C11H6Cl2FN (P-1): calculated and measured properties

Volume. Calculations give 11.28 Å³/atom with r²SCAN+rVV10. In the lab it is 12.08 Å³/atom (296 K, diffraction).